First-principles data

formula; symmetry; system; functional; remark; result; experiment
Ge2 Lu1 Nb1 O8; I-4m2, #119; -; WC; -; electron band mass 1.86 m₀; -
tin; P63/mmc, #194; (0001) surface, 7.7 Å film, hydrogen-capped; PBE+D3(BJ); -; valence band maximum below the vacuum level 4.60 eV; -
In6 P1 Sb5; P-3m1, #164; -; DFT-PBE; -; "lattice parameter a 4.216 angstrom; unit cell dimension c 21.59 angstrom; crystal density 6.639 g/cm^3; average nearest-neighbor distance 2.989 angstrom; smallest interatomic separation 2.835 angstrom"; -
α-Ga2O3; R-3c; (0001) surface, 6.7 Å film; DFT-PBE; -; electron affinity 3.95 eV; Ga2O3 (C2/m): electron affinity = 4 eV (approximate)
ordered Sn0.5Ge0.5S; -; free-standing 2D crystal; revPBE; -; valence band maximum below the vacuum level 4.79 eV; -
Al1 In1 N6 Sc4; Pmmn, #59; (010) surface, 14.2 Å film; DFT-PBE; -; calculated direct gap E_g,dir 0.542 eV; -
C1 Hf1 N1 Zr1; P4/mmm, #123; (110) surface, 6.9 Å film; PET-OMAD-S (machine-learned potential); -; E_surf 1.66 J/m^2; -
NbRu2Al; Fm-3m; (110) surface, 6.5 Å film; optB88-vdW; doubtful: it includes the strain energy of another functional's geometry; E_surf 2.63 J/m^2; -
ZnWO4; C2/c; -; PBE+D3(BJ); -; atomic volume 12.4 A^3/atom; ZnWO4 (P2/c): volume = 11.03 Å³/atom (diffraction)
barringerite (diiron phosphide); -; -; revPBE; doubtful: it includes the strain energy of another functional's geometry; ΔE_f -0.40 eV atom⁻¹; formation enthalpy = -161 kJ/mol (298 K)
C1 Si3; P3m1, #156; V_Si^{0} (site 8 of 9), 36-atom cell; DFT-PBE; doubtful: the result may have an error that comes from the set-up or the analysis; average outward movement of the atoms coordinating the defect site 0.015 angstrom; -
As2 Ba1 Mn1 Nb1; I-4m2, #119; (100) surface, 4.0 Å film; DFT-PBEsol; -; magnetic moment 0.38 μB per atom; -
Hf1 N1 Ti1; Pmn21, #31; (100) surface, 4.7 Å film; MACE-MPA-0 (machine-learned potential); -; E_surf 2.19 J/m^2; -
face-centered cubic thorium; -; -; DFT-PBEsol; -; compression modulus 61 GPa; bulk modulus = 57 GPa (293 K, adiabatic)
WMoS3Se; P3m1; neutral Mo-on-W antisite, 24-atom cell, from the pure elements; r²SCAN+rVV10; doubtful: it includes the strain energy of another functional's geometry; formation energy E_f -0.29 eV; -
Mn1 Zn1; Pm-3m, #221; (110) surface, 8.3 Å film; DFT-PBEsol; -; magnetic moment 1.59 μB per atom; -